[rVV10] ordered GeS₁.₂₅Se₀.₇₅ [Pm]: volume per atom = 21.7 A^3/atom
[GGA-PBEsol] NiAs-type AlAs [P63/mmc]: volume per atom = 18.0 A^3/atom; vs expt.: AlAs (F-43m): volume 22.67 Å³/atom (diffraction)